DFT (LDA) predicts that Na2Te (sodium telluride) (space group P6_3/mmc) (at 0.5 GPa) has a volume of 25.3 Å³/atom. Measurements on Na2Te (Fm-3m) at ambient pressure find a volume of 32.42 Å³/atom (diffraction).

PBE+D3(BJ) gives Sr2CuO2Br2 (space group I4/mmm) (under uniaxial strain of +2.25% in the [001] direction) a volume of 19.6 Å³/atom. In experiments on unstrained Sr2CuO2Br2 (I4/mmm), the volume is 19.50 Å³/atom (diffraction).

PW91 predicts that K2TaNbO6 (space group R3m) (+1.5% biaxial strain in the (0001) plane) has a volume of 13.5 Å³/atom.

PET-OMat-S (machine-learned potential) predicts that Y2PN (space group P4/mmm) has a volume of 19.1 Å³/atom.

PET-OMat-S (machine-learned potential) predicts that half-Heusler titanium cobalt antimonide (space group F-43m) (-1.2% (111) biaxial strain) has a volume of 16.8 Å³/atom.

PW91 predicts that ordered Sn0.75Si0.25O2 (space group Cmmm) has a volume of 11.6 Å³/atom.

DFT-r2SCAN gives intermetallic AlCu (space group P-1) a volume of 13.7 Å³/atom. Measurements on AlCu (C2/m) find a volume of 14.03 Å³/atom (diffraction).

DFT-PBE predicts that CaCuO2 (space group P4/mmm) has a volume of 12.0 Å³/atom.